DFT results

When WC-type MoN (#187) (+1.2% shear strain between [11-20] and [0001]) is calculated with DFT (r2SCAN), the softest optical mode frequency at q = 0 (negative if unstable) is 484.4 cm-1.
When RbAlSbH (#156) is calculated with DFT-PBEsol, the second-order elastic constant C33 is 30.11 GPa, the second-order elastic constant C44 is 15.65 GPa, the ν_VRH is 0.240, the longitudinal sound velocity vl (polycrystalline) is 3.661 km s⁻¹, the shear sound speed (polycrystalline) is 2.141 km s⁻¹ and the elastic-constant Debye temperature TD is 238.2 K.
We ran Stillinger-Weber (force field) on Cd2Hg2ZnSe5 (Cm) (-0.75% biaxial strain in the (001) plane) and found that its V/N is 26.6 Å³/atom.
We ran hybrid DFT (HSE06) on Cd2OS (#62) and found that its theoretical E_gap is 1.07 eV.
When TiTa4Mo (C2/m) is calculated with hybrid DFT (HSE06), the softest optical mode frequency at q = 0 (negative if unstable) is 105.3 cm-1.
When tetragonal PbTiO3 (P4mm) (+1.5% uniaxial strain along [110]) is calculated with DD-RSH-CAM, the theoretical smallest direct gap is 4.173 eV.
When TaAsO5 (P4/nmm) (-3.6% uniaxial strain along [110], other dimensions held) is calculated with DFT-PBEsol (remark: without LO-TO splitting), the highest phonon wavenumber at q = 0 (without LO–TO splitting) is 1029 cm-1.
When La2CrMoO8 (C2) (+3% uniaxial strain along [001]) is calculated with TM, the highest spin moment of any atom is 1.684 μB.
We ran AM05 on NiZrF6 (#225) (+0.75% biaxial strain in the (001) plane) and found that its V/N is 16.2 Å³/atom.
When TiHfTaGe6 (#3) (at 4.5 GPa) is calculated with hybrid DFT (HSE06), the electronic density of states near the Fermi level (within about 0.2 eV) is 0.231 states/eV per atom.
When ZnHfSb (#129) is calculated with r²SCAN+SOC, the E_form is -0.37 eV per atom.
When CaF2 (#225) (-1% uniaxial strain along [110]) is calculated with SevenNet-l3i5 (machine-learned potential), the V/N is 13.9 Å³/atom. In the lab, unstrained CaF2 (Fm-3m) shows a volume of 13.59 Å³/atom (298 K, diffraction).
When InAl3P2As2 (#156) is calculated with PBE0, the theoretical E_gap is 2.94 eV.
When Tl2In3Cl2Br3 (Cm) is calculated with optB88-vdW (remark: doubtful), the directional harmonic mean hole mass ⟨1/mh*⟩⁻¹ is 0.385 mₑ.
When V10InGa (C2/m) (-2% biaxial strain in the (100) plane) is calculated with DFT-PBEsol, the V/N is 13.4 Å³/atom.
We ran hybrid DFT (HSE06) on BaMgZnGa2 (#119) (+2% uniaxial strain along [110]) and found that its electronic density of states near the Fermi level (within about 0.2 eV) is 0.391 states/eV per atom, its energy difference ΔE with respect to the unstrained lattice is 1.669 meV per atom and its σ_uniaxial (tensile > 0) is 1.127 GPa.
When MgAl2TiO6 (#146) (-2.4% uniaxial strain along [0001]) is calculated with DFT-PBEsol, the energy difference ΔE with respect to the unstrained lattice is 5.024 meV per atom and the σ_uniaxial (tensile > 0) is -7.173 GPa.
When Cu6ZnGe (#187) is calculated with DFT-PBEsol, the ρ(300 K) is 6.7 μΩ cm.
When RuGe2 (C2/m) is calculated with DFT-PBEsol, the electronic density of states near the Fermi level (within about 0.2 eV) is 0.228 states/eV per atom.
We ran DFT (r2SCAN) on Rb3BiSe4 (#217) and found that its electron effective mass is 0.68 mₑ.
When Y3InO (#221) (on the lattice of Y3AlO) is calculated with DFT (LDA), the theoretical E_gap is 0.00 eV.
When Hf4RhGa (#123) is calculated with DFT-PBEsol, the bulk modulus is 138 GPa.
We ran DFT (r2SCAN) on Fr2RbH3 (#139) (-1% biaxial strain in the (100) plane) and found that its softest optical mode frequency at q = 0 (negative if unstable) is 22.82 cm-1, its direction-averaged optical dielectric constant is 3.054 and its static refractive index n(0) averaged over directions is 1.748.
When Ir4Bi4Se3S (#146) is calculated with PET-MAD-S 1.6 (machine-learned potential), the bulk modulus is 126 GPa.
When TaPd2Pt (P4/mmm) is calculated with DFT (LDA), the bulk modulus is 281 GPa.
When Ag2CdVTe4 (I-42m) (-0.5% uniaxial strain along [001]) is calculated with DFT (LDA), the magnetic moment per atom is 0.12 Bohr magnetons per atom.
When Na2Li2SnO4 (#12) (-1.5% uniaxial strain along [100]) is calculated with CAM-B3LYP, the theoretical E_gap is 6.90 eV.
We ran PET-OMat-S (machine-learned potential) on ScPdCuNi3 (#160) and found that its V/N is 13.1 Å³/atom.
We ran mTASK on Sr6SiGeO2 (#44) and found that its electron effective mass is 0.21 mₑ.
We ran DFT (r2SCAN) on CaAlInO4 (P21/m) and found that its ρ_calc is 4.808 g/cc, its average distance from each atom to its closest neighbor is 2.014 Å, its a is 6.002 Å, its unit cell dimension b is 3.942 Å, its lattice constant c is 7.370 Å and its conventional unit-cell parameter β is 103.0 deg.
When Mg2PbSiSb4 (I-4) (-1.6% biaxial strain in the (001) plane) is calculated with PET-MAD-S 1.6+D3(BJ) (machine-learned potential) (remark: without LO-TO splitting), the highest phonon wavenumber at q = 0 (without LO–TO splitting) is 331 cm-1.
We ran DFT-PBEsol on B4Al2N3P3 (C222) and found that its G_VRH is 110.2 GPa, its aggregate Young's modulus Y (VRH) is 274.8 GPa, its ν_VRH is 0.247, its HV (empirical estimate) is 16.64 GPa, its longitudinal sound velocity vl (polycrystalline) is 10.30 km s⁻¹ and its shear sound speed (polycrystalline) is 5.973 km s⁻¹.